Simulation summary

## Heusler MnPd2Sb in Fm-3m, No. 225
r2SCAN results
net magnetic moment: 1.11 μB per atom
expt.: net moment = 1.1 μB/atom

## BiSn2Te in R-3m, No. 166, (10-14)-oriented surface
r2SCAN+rVV10 results
work function: 4.40 eV

## CaInCrSe4 in Imma
r2SCAN results
largest atomic moment: 2.97 μB
magnetisation: 0.00 T
lead of parallel spins over the best other order: -6 meV per magnetic atom

## ilmenite-type TiSnO3 in R-3
HSE06 results
calculated band gap: 2.18 eV
expt.: band gap = 1.82 eV (powder, diffuse reflectance)